Computed values

Ca4TiN4 in P-1, triclinic by PBEsol => V/N 15.4 Å³ per atom; vs observed: volume 15.77 Å³/atom (diffraction)
stannite Cu2HgSnSe4, +1% biaxial strain in the (001) plane by r2SCAN => V/N 24.9 Å³ per atom; vs observed: unstrained Cu2HgSnSe4 (I-42m): volume 24.25 Å³/atom (diffraction)
Ga2Al4AsBi5 in P3m1, trigonal, -1% biaxial strain in the (11-20) plane by r2SCAN => energy difference ΔE with respect to the unstrained lattice 1.695 meV per atom, average in-plane stress (tensile positive) -0.951 GPa
In2Ga2B4AsP7 in P1, P1 order with 17% unlike pairs by PET-OMat-S (machine-learned potential) (remark: doubtful: a label or description may not fit the structure that was computed) => formation enthalpy -0.11 eV/atom
LaYbH2O4 in Pm, -1.6% biaxial strain in the (100) plane by HSE06 => E_onset (α = 10 μm⁻¹) 6.619 eV, reflectance (589 nm) 8.608 %, refractive index at 589 nm 1.830, absorption index k at 589 nm 0.000, refractive index at 193 nm 2.248, absorption index k at 193 nm 0.081
KSbSe2 in P4/mbm, tetragonal by LAK => formation enthalpy -0.49 eV/atom
BiBr3 (bismuth bromide) in P2_1/c, monoclinic, +1% uniaxial strain along [010] by vdW-DF2 => energy difference ΔE with respect to the unstrained lattice 0.221 meV per atom, σ (uniaxial, tension positive) 0.190 GPa
HfWSi2C4 in P3m1, trigonal, P3m1 order with 30% unlike pairs by LAK => N(E) within ~0.4 eV of E_F 0.284 states/eV per atom
HfZrSbAs in P3m1, trigonal by MS2 (remark: doubtful: it includes the strain energy of another functional's geometry) => formation enthalpy -0.96 eV/atom
Hf9Ni11 in I4/m, tetragonal, at 6 GPa by HSE06 => N(E) within ~0.4 eV of E_F 0.420 states/eV per atom
Hg3Pb2S2Te3 in Cm, monoclinic by MACE-MPA-0 (machine-learned potential) => minimum optical phonon frequency ω_min at the Γ point (imaginary modes negative) 15.34 1/cm
Hg3ZnSTe3 in R3m, rhombohedral by evGW@r2SCAN => theoretical E_g^dir 0.366 eV